Computed values

With HSE06@PBE, we obtain for Mg₂GeSiN₄ (space group #7) (+1.5% uniaxial strain along [001]) a theoretical smallest direct gap of 4.697 eV.
With rSCAN, we obtain for a sheet of Sn2S3Se (remark: doubtful) an ionization energy of 6.59 eV.
With TPSS, we obtain for HfTiW₂Mo₂ (space group #44) (+2% biaxial strain in the (001) plane) a density of states within about 0.2 eV of the Fermi level of 0.497 states/eV per atom.
With r2SCAN+D3(BJ), we obtain for CsLiCu₂Br₆ (space group #119) (at 1.5 GPa) a theoretical band gap of 0.00 eV.
With rev-vdW-DF2, we obtain for Ge₃Sn₂C₃ (space group #156) (at 4 GPa) a change in volume of -5.113 %.
Calculations on ZnCl₂ (space group #33) (-0.8% uniaxial strain along [010]) with DFT-PBEsol yield a lattice constant a of 6.397 Å, a lattice constant b of 7.750 Å, a lattice constant c of 6.107 Å, a density of 2.990 g/cm³, a mean distance to the nearest neighbour of 2.264 Å and a shortest distance from Zn to its first shell of neighbours of 2.263 Å. When ZnCl2 (Pna21) is measured, a = 6.443, b = 7.693, c = 6.125 Å (X-ray diffraction, on the paper's own axes). When unstrained ZnCl2 (δ, Pna21) is measured, the density is 2.98 g/cm³ (calculated from lattice parameters).
With PBE+D3, we obtain for alpha-NaAlO₂ (-1% uniaxial strain along [1-100]) a volume of 9.4 Å³/atom.
With DFT-PBE, we obtain for VOsGe (space group #8) a net magnetic moment of 0.14 μB/atom.
With GW (G0W0 from PBE), we obtain for CuAu-ordered GaAlN2 (space group P-4m2) (-1.5% biaxial strain in the (110) plane, other dimensions held) a theoretical band gap of 4.07 eV.
Calculations on HfPdSe4 (space group P2/m) with rVV10 yield a volume of 23.7 Å³/atom.
Calculations on wurtzite BeTe with GFN1-xTB (tight binding) yield a volume of 21.4 Å³/atom.
Calculations on HfZrGe2O8 (space group I-4) (-1.5% biaxial strain in the (001) plane) with DFT-PBE yield a mean in-plane stress, positive in tension of -7.127 GPa.
Calculations on HfGeO4 (space group Cmmm) with rSCAN yield a theoretical band gap of 2.23 eV.
Calculations on CoPd (space group P-3m1) with DFT (LDA) yield a net magnetic moment of 0.98 μB/atom. When CoPd (Fm-3m) is measured, the saturation moment per atom is 1.16 μB (extrapolated to 0 K and infinite field, magnetic induction).
Calculations on GaAl₂Sb₃ (space group #156) with MACE-MPA-0 (machine-learned potential) yield a lowest optical phonon at the zone centre (negative if imaginary) of 45.90 cm⁻¹.
Calculations on Ta₂MoCd (space group #225) with DFT-PBEsol (remark: without LO-TO splitting) yield a highest zone-center phonon frequency of 194 cm-1.
With DFT-PBE, we obtain for V₅CrRu₁₀B₄ (space group #83) a formation energy of -0.31 eV/atom.
With PBE+D3(BJ), we obtain for PtSSe (space group #1) a formation energy of -0.42 eV/atom.
Calculations on InSbSeTe₂ (space group #160) with PET-OMat-S+D3(BJ) (machine-learned potential) yield a bulk modulus of 34 GPa.
With DFT-PBEsol, we obtain for Al₄SbAs₃ (space group #215) (+0.75% biaxial strain in the (001) plane) an energy relative to the unstrained cell of 0.834 meV/atom and a mean in-plane stress, positive in tension of 0.743 GPa.
With DFT-PBE, we obtain for MoReS₄ (space group #164) a theoretical band gap of 0.00 eV.
Calculations on Zr₃WMo₂N₆ (space group #156) (at 15 GPa) with DFT (r2SCAN) yield a lattice constant a of 2.943 Å, a lattice constant c of 17.09 Å, a density of 9.502 g/cm³, a mean distance to the nearest neighbour of 2.199 Å, a shortest distance from Mo to its first shell of neighbours of 2.163 Å and a longest distance from Mo to its first shell of neighbours of 2.204 Å.
Calculations on HfZrC₂ (space group #123) with PET-MAD-S 1.6 (machine-learned potential) yield an elastic constant C44 of 153.7 GPa, a Poisson's ratio (Hill average) of 0.185, a longitudinal speed of sound in a polycrystal of 6.723 km/s, a transverse speed of sound in a polycrystal of 4.180 km/s and an elastic Debye temperature of 585.9 K.
With MEAM (force field), we obtain for CoCu (space group #8) a volume of 11.6 Å³/atom.
With DFT-PBEsol, we obtain for a freestanding sheet of SnBi₂Te₄ (remark: without LO-TO splitting) a highest zone-center phonon frequency of 144 cm-1.
With DFT-PBEsol, we obtain for SrAl₂PbO₆ (space group #123) (at 4 GPa) a volume of 10.5 Å³/atom.
Calculations on NbWC (space group #129) with MACE-MPA-0 (machine-learned potential) yield an elastic constant C44 of 112.8 GPa, a Poisson's ratio (Hill average) of 0.311, a longitudinal speed of sound in a polycrystal of 6.309 km/s, a transverse speed of sound in a polycrystal of 3.306 km/s and an elastic Debye temperature of 464.9 K.
Calculations on Mn6SSe4Te (space group P3m1) with hybrid DFT (HSE06) yield a net magnetic moment of 2.50 μB/atom.
Calculations on Mg₄SSeTe₂ (space group #6) with GLLB-SC yield a mean electron effective mass of 0.27 m_e.
Calculations on Li₂NiIn (space group #216) (+2.4% biaxial strain in the (111) plane, other dimensions held) with DFT (LDA) yield a density of states within about 0.2 eV of the Fermi level of 0.464 states/eV per atom, a mean Fermi velocity of 6.760 10⁵ m/s, an energy relative to the unstrained cell of 9.240 meV/atom and a mean in-plane stress, positive in tension of 4.022 GPa.
With TPSS, we obtain for ScIn₃O₆ (space group #146) (remark: doubtful: it includes the strain energy of another functional's geometry) a formation energy of -2.10 eV/atom.
With rVV10, we obtain for In₈TeSSe₆ (space group #156) a volume of 31.2 Å³/atom.